DFT results

Compound, Symmetry, System, Method, Remark, Result, experiment
YLaSiGeO7, "P1, triclinic", "biaxial ε∥ = +1.2%, (010) plane", GGA-PBE, -, electron effective mass m* 0.50 mₑ, -
delafossite silver indium oxide, -, -3.6% biaxial (10-10) strain at constant perpendicular cell length, GGA-PBEsol, without LO-TO splitting, highest Γ-point phonon frequency 687 1/cm, "unstrained AgInO2 (3-layer polytype, R-3m): highest zone-centre phonon 614 cm⁻¹ (powder, Raman)"
Sr2HfGeO6, "Fm-3m, cubic", -, r²SCAN, -, formation enthalpy -3.15 eV per atom, -
HfSiO4, Cmmm, -, GW (G0W0@PBE), -, calculated Eg^dir 3.860 eV, -
Cu6GaSn, "Pmm2, orthorhombic", +1.6% biaxial (001) strain at constant perpendicular cell length, GGA-PBEsol, -, total energy per atom referenced to zero strain 5.625 meV/atom; avg. in-plane stress (+ = tension) 4.521 GPa, -
CdSnGe2O7, "C2, monoclinic", "biaxial ε∥ = -2.4%, (001) plane", LDA, -, electron effective mass m* 0.25 mₑ, -
CsCl-type AgZn, -, -, r²SCAN, -, a 3.142 Å; crystallographic density Dx 9.274 g/cm^3; avg. NN distance rNN 2.721 Å; shortest Zn–neighbor distance in the first coordination shell 2.721 Å; first-shell Zn bond distance (max.) 2.721 Å, a = 3.162 Å (CsCl type (B2))
RbLaAsCl, "R3m, rhombohedral", "biaxial ε∥ = +1%, (0001) plane", SevenNet-0 (machine-learned potential), -, total energy per atom referenced to zero strain 1.340 meV/atom; avg. in-plane stress (+ = tension) 0.548 GPa, -
AgHF2, R-3m, -, PET-MAD-S 1.6 (machine-learned potential), -, second-order elastic constant C44 1.76 GPa, -
Hf3Nb2N5, "R-3m, rhombohedral", at 3 gigapascals, GGA-PBEsol, -, density of states within about 0.2 eV of the Fermi energy 0.343 states/eV per atom, -
body-centered cubic tantalum metal, -, -, GGA-PBE, -, a 3.319 Å; crystallographic density Dx 16.44 g/cm^3; avg. NN distance rNN 2.874 Å; shortest interatomic distance involving Ta 2.874 Å, "a = 3.303 Å (bcc, bulk), density 16.654 g/cm³ (at STP)"
PbBiFeTiO6, Imm2, +2% biaxial strain in the (001) plane, r²SCAN, -, largest on-site spin moment 4.031 Bohr magnetons; total energy per atom referenced to zero strain 5.226 meV/atom; avg. in-plane stress (+ = tension) 3.127 GPa, -
Co2Cu3Al2, "R3m, rhombohedral", "biaxial ε∥ = +0.5%, (0001) plane", EAM (force field), -, total energy per atom referenced to zero strain 0.315 meV/atom; avg. in-plane stress (+ = tension) 0.784 GPa, -
ordered Hf0.5Zr0.5O2, "I-4m2, tetragonal", -, LDA, -, volume 13.7 Å³ per atom, -
Pb2SnTiO6, Fm-3m, -, GGA-PBEsol, without LO-TO splitting, highest Γ-point phonon frequency 798 1/cm, -
CsRbSr2Cl6, "Amm2, orthorhombic", "biaxial ε∥ = -1%, (001) plane", HSE06@PBE, -, calculated Eg^dir 6.639 eV, -
Ca2Mn6AsP4, I4mm, -, GGA-PBE, -, formation enthalpy -0.59 eV per atom, -
CuGe2Sn3O6, "P4mm, tetragonal", -, LDA, -, net magnetization 0.00 Bohr magnetons per atom, -
HfSnSe4, P-3m1, at 1.5 GPa, PBE+D3(BJ), -, volume 24.0 Å³ per atom, -
K6MgTe4, "P6_3mc, hexagonal", -, PET-MAD-S 1.6 (machine-learned potential), -, modulus of rigidity (Hill average) 6.87 GPa; Young's modulus E in the Hill approximation 18.01 GPa; second-order elastic constant C11 28.25 GPa; second-order elastic constant C12 12.81 GPa; second-order elastic constant C13 12.46 GPa; second-order elastic constant C33 16.41 GPa, -
ordered Zr0.25Ti0.75O2, "P-4m2, tetragonal", -, GW (G0W0@PBE), -, calculated Eg^dir 3.825 eV, -
ZrTiN2O, "Cm, monoclinic", -, GGA-PBE, doubtful: it includes the strain energy of another functional's geometry, formation enthalpy -1.94 eV per atom, -
NbWCN, "Pmm2, orthorhombic", -, LDA, -, density of states within about 0.2 eV of the Fermi energy 0.128 states/eV per atom, -
HfZrSi2O8, "Immm, orthorhombic", -, r²SCAN, -, hole effective mass mh* harmonically averaged over directions 1.677 mₑ, -